{"formula": "cubic SrSi2 (001) surface", "case": "4.9 Å thick", "xc": "DFT (r2SCAN)", "average nearest-neighbour interatomic distance [Å]": 2.610, "film thickness measured between the outermost atomic centers [Å]": 3.500, "minimum nearest-neighbour distance [Å]": 2.323}
{"formula": "SbAs", "sg": "R3m", "case": "(11-20) surface, 4.0 Å film", "xc": "AM05", "computed band gap [eV]": 0.00, "experiment": "bulk SbAs (R3m): band gap = 0 eV (metallic, no gap)"}
{"formula": "AlBN2", "sg": "Cm, #8", "case": "neutral point defect O_{i}, 32-atom host supercell, chemical potentials taken from the elemental phases", "xc": "SevenNet-l3i5 (machine-learned potential)", "remark": "doubtful: it includes the strain energy of another functional's geometry", "energy of formation [eV]": 0.59}
{"formula": "KMnFeAs2 (110) surface", "sg": "Cmme, #67", "case": "9.7 Å thick", "xc": "DFT-PBEsol", "work function φ [eV]": 3.68}